Q: What does r2SCAN+rVV10 give for trigonal Ba2MgCl6 in P-3, trigonal?
A: The mean atomic volume is 25.2 Å3/atom.

Q: What does HSE give for monoclinic Cu3Mg2TaO6 in C2/m, monoclinic?
A: The theoretical electronic band gap is 3.06 eV.

Q: What does r²SCAN give for tetragonal Fe5Ga2Si in I4/mmm, tetragonal?
A: The magnetization M is 0.00 μB/atom.

Task: estimate the r²SCAN result for orthorhombic vanadium diantimonide in Pnnm, orthorhombic (treated as non-magnetic).
Answer: heat of formation 0.07 eV per atom

Q: What does r²SCAN give for the (01-11) surface of Pt7RhO15F in P31 (remark: may be polar)?
A: The surface energy per unit area is 1.76 J m⁻².

In experiments on Y2C (R-3m), the work function is 2.9 eV (polycrystal, photoelectron spectroscopy).
Task: estimate the r²SCAN result for the (01-12) surface plane of trigonal yttrium hypocarbide in P-3m1, trigonal.
Answer: work function 2.84 eV

Q: What does r2SCAN+rVV10 give for monoclinic W2MoTe6 in Cm, monoclinic?
A: The magnetization M is 0.00 μB/atom.

Q: What does HSE06 with spin-orbit coupling give for trigonal CsTh2AsP2 in P-3m1, trigonal?
A: The theoretical electronic band gap is 1.25 eV.